When Fe in I4/mmm, tetragonal is calculated with DFT-PBEsol, the volume is 10.2 Å³/atom. When Fe (Im-3m) is measured, the volume is 11.78 Å³/atom (298 K, diffraction).